Simulation summary

| crystal | symmetry | system | theory | remark | result | observed |
|---|---|---|---|---|---|---|
| Ti2SiCrC4 | P3m1 | on the lattice of Ti2SiMoC4 | MACE-MPA-0 (machine-learned potential) | - | elastic constant C44 47.47 GPa; Poisson's ratio (Hill average) 0.283; longitudinal speed of sound in a polycrystal 6.922 km/s; transverse speed of sound in a polycrystal 3.808 km/s; elastic Debye temperature 545.9 K | - |
| Ba2CaO3 | P-3m1 | - | SevenNet-0+D3(BJ) (machine-learned potential) | - | elastic constant C44 40.35 GPa; Poisson's ratio (Hill average) 0.289; longitudinal speed of sound in a polycrystal 4.720 km/s; transverse speed of sound in a polycrystal 2.570 km/s; elastic Debye temperature 321.9 K | - |
| La₄Tl₃ | R3̄ | - | PET-MAD-S 1.6 (machine-learned potential) | - | elastic constant C44 14.37 GPa; Poisson's ratio (Hill average) 0.357; longitudinal speed of sound in a polycrystal 2.722 km/s; transverse speed of sound in a polycrystal 1.285 km/s; elastic Debye temperature 136.5 K | - |
| AuCrMn₂N | P4/mmm | - | PET-OMat-S (machine-learned potential) | - | elastic constant C44 66.89 GPa; Poisson's ratio (Hill average) 0.281; longitudinal speed of sound in a polycrystal 4.805 km/s; transverse speed of sound in a polycrystal 2.653 km/s; elastic Debye temperature 379.3 K | - |
| As₂In₃NaS₂ | P4̄m2 | - | BEEF-vdW | doubtful: the result may have an error that comes from the set-up or the analysis | elastic constant C44 19.67 GPa | - |
| AsB₄NP₂ | P3m1 | - | SG4 | - | elastic constant C44 98.15 GPa; Poisson's ratio (Hill average) 0.318; Vickers hardness (empirical estimate) 11.31 GPa; longitudinal speed of sound in a polycrystal 8.576 km/s; transverse speed of sound in a polycrystal 4.434 km/s; elastic Debye temperature 673.2 K | - |
| Ca3CrO6 | R3 | - | MACE-MPA-0 (machine-learned potential) | - | elastic constant C44 24.13 GPa; Poisson's ratio (Hill average) 0.349; longitudinal speed of sound in a polycrystal 5.764 km/s; transverse speed of sound in a polycrystal 2.777 km/s; elastic Debye temperature 394.7 K | - |
| Cr₃HfN₂ | P4mm | - | PET-OMat-S (machine-learned potential) | - | elastic constant C44 89.45 GPa; Poisson's ratio (Hill average) 0.266; longitudinal speed of sound in a polycrystal 6.415 km/s; transverse speed of sound in a polycrystal 3.621 km/s; elastic Debye temperature 538.5 K | - |
| Yb2O2Te | P-3m1 | at 3 GPa | PET-OMat-S (machine-learned potential) | - | elastic constant C44 74.20 GPa; Poisson's ratio (Hill average) 0.277; longitudinal speed of sound in a polycrystal 4.545 km/s; transverse speed of sound in a polycrystal 2.525 km/s; elastic Debye temperature 321.5 K | - |
| ZrTaV2O6 | R3 | - | MACE-MPA-0 (machine-learned potential) | - | elastic constant C44 66.05 GPa; Poisson's ratio (Hill average) 0.369; longitudinal speed of sound in a polycrystal 6.119 km/s; transverse speed of sound in a polycrystal 2.785 km/s; elastic Debye temperature 407.9 K | - |
| C40 niobium disilicide | - | - | PET-OMat-S (machine-learned potential) | - | elastic constant C44 117.1 GPa; Poisson's ratio (Hill average) 0.210; longitudinal speed of sound in a polycrystal 7.751 km/s; transverse speed of sound in a polycrystal 4.694 km/s; elastic Debye temperature 629.1 K | C44 145.3 GPa (single crystal, resonant ultrasound spectroscopy), Poisson's ratio 0.18 (single crystal, isotropic average of resonant ultrasound elastic constants), Debye temperature 579 K (calorimetric, low-temperature specific heat) |
| CSb₂Sc₄ | I4/mmm | - | PET-OMat-S (machine-learned potential) | - | elastic constant C44 17.38 GPa; Poisson's ratio (Hill average) 0.299; longitudinal speed of sound in a polycrystal 5.067 km/s; transverse speed of sound in a polycrystal 2.713 km/s; elastic Debye temperature 326.4 K | - |
| Ge₂Pd₂Y | P4/nmm | - | PET-OMat-S (machine-learned potential) | - | elastic constant C44 31.20 GPa; Poisson's ratio (Hill average) 0.389; longitudinal speed of sound in a polycrystal 4.273 km/s; transverse speed of sound in a polycrystal 1.821 km/s; elastic Debye temperature 230.9 K | - |
| Ba₂Sr₂Zn | I4/mmm | - | PET-MAD-S 1.6 (machine-learned potential) | - | elastic constant C44 10.37 GPa; Poisson's ratio (Hill average) 0.238; longitudinal speed of sound in a polycrystal 2.749 km/s; transverse speed of sound in a polycrystal 1.613 km/s; elastic Debye temperature 146.3 K | - |
| CeGa₃Ir | I4mm | - | SevenNet-0 (machine-learned potential) | doubtful: it relaxed to a cell whose proportions differ from the given one's by over 8% | elastic constant C44 17.28 GPa; Poisson's ratio (Hill average) 0.398; longitudinal speed of sound in a polycrystal 3.617 km/s; transverse speed of sound in a polycrystal 1.492 km/s; elastic Debye temperature 186.3 K | - |
| Al₂Ca₂Se₅ | P3̄m1 | - | PET-MAD-S 1.6+D3(BJ) (machine-learned potential) | - | elastic constant C44 15.38 GPa; Poisson's ratio (Hill average) 0.269 | - |
| BaLi₂O₂ | I4₁/amd | - | rigid-ion Morse (force field) | - | elastic constant C44 14.48 GPa; Poisson's ratio (Hill average) 0.323; longitudinal speed of sound in a polycrystal 4.486 km/s; transverse speed of sound in a polycrystal 2.292 km/s; elastic Debye temperature 301.7 K | - |
| Ru₂Se₆Sr | P3̄1m | - | PET-OMAD-S (machine-learned potential) | - | elastic constant C44 42.44 GPa; Poisson's ratio (Hill average) 0.325; longitudinal speed of sound in a polycrystal 4.343 km/s; transverse speed of sound in a polycrystal 2.212 km/s; elastic Debye temperature 262.6 K | - |
| BaClPb | R3̄m | - | vdW-DF3-opt1 | - | elastic constant C44 20.63 GPa; Poisson's ratio (Hill average) 0.313 | - |
| Hf₃N₆NbTa₂ | P3m1 | - | SevenNet-l3i5 (machine-learned potential) | - | elastic constant C44 120.8 GPa; Poisson's ratio (Hill average) 0.303; longitudinal speed of sound in a polycrystal 5.922 km/s; transverse speed of sound in a polycrystal 3.145 km/s; elastic Debye temperature 466.4 K | - |
| Al₂CoFe₄ | R3̄m | - | MACE-MPA-0 (machine-learned potential) | - | elastic constant C44 76.51 GPa; Poisson's ratio (Hill average) 0.263; longitudinal speed of sound in a polycrystal 6.291 km/s; transverse speed of sound in a polycrystal 3.568 km/s; elastic Debye temperature 517.0 K | - |
| AlCu₂GaO₄ | P3̄m1 | - | SevenNet-l3i5 (machine-learned potential) | - | elastic constant C44 32.47 GPa; Poisson's ratio (Hill average) 0.327; longitudinal speed of sound in a polycrystal 6.707 km/s; transverse speed of sound in a polycrystal 3.399 km/s; elastic Debye temperature 513.6 K | - |
| BiNi₆Sc | P4/mmm | - | SevenNet-l3i5 (machine-learned potential) | - | elastic constant C44 63.66 GPa; Poisson's ratio (Hill average) 0.348; longitudinal speed of sound in a polycrystal 4.776 km/s; transverse speed of sound in a polycrystal 2.304 km/s; elastic Debye temperature 324.3 K | - |
| aluminium | R3̄m | - | PET-OMAD-S (machine-learned potential) | - | elastic constant C44 23.99 GPa; Poisson's ratio (Hill average) 0.320; longitudinal speed of sound in a polycrystal 6.637 km/s; transverse speed of sound in a polycrystal 3.418 km/s; elastic Debye temperature 449.8 K | Al (Fm-3m): Poisson's ratio 0.345 (293 K, isotropic aggregate), longitudinal speed of sound 6.3 km/s (typical value); Al (phase not stated): transverse speed of sound 3040 m/s (polycrystal, 293 K, isotropic, unbounded solid), Debye temperature 428 K (low temperature limit) |